[DFT-r2SCAN] tetragonal PtS [P4_2/m, no. 84], ε_biax = -1.5% in the (001) plane: calculated band gap = 0.42 eV; vs measured: unstrained PtS (P42/mmc): band gap = 0.64 eV (thermal gap)
[DFT-HSE06] monoclinic SnMoS4 [Cm, no. 8], ε_biax = +4.5% in the (100) plane, all other strains zero: calculated band gap = 0.00 eV
[DFT-HSE06] SnO2 [P1]: calculated band gap = 4.08 eV; vs measured: SnO2 (phase not stated): band gap = 3.5 eV (approximate value, undoped n-type)
[DD-r²SCANH] pyrite-type ZnO2, ε_biax = -3% in the (001) plane: calculated band gap = 5.72 eV; vs measured: ZnO2 (Pa-3): band gap = 4.6 eV (nanostructure, optical absorption)
[HISS+SOC] orthorhombic TaMoN2 [Pmm2, no. 25]: calculated band gap = 0.00 eV
[DFT-r2SCAN] rhombohedral Ca3Al2S6 [R3, no. 146]: calculated band gap = 2.86 eV
[DD-RSH-CAM] Ca2InPN4 [Pmn21]: calculated band gap = 2.65 eV
[DFT-HSE06] tetragonal Hf2GaBi3 [P-4m2, no. 115], at 3 gigapascals: calculated band gap = 0.00 eV
[DFT-HSE06] TiNbMoAl [P4mm]: calculated band gap = 0.00 eV
[DFT-HSE06] monoclinic K4Pt2S2TeSe [Cm, no. 8]: calculated band gap = 2.04 eV
[DFT-HSE06] monoclinic Ba2MgIn3 [Cm, no. 8], ε_biax = +0.75% in the (001) plane: calculated band gap = 0.00 eV
[HSE06+D3(BJ)] monoclinic Ga4TeSe2S [Pm, no. 6]: calculated band gap = 1.44 eV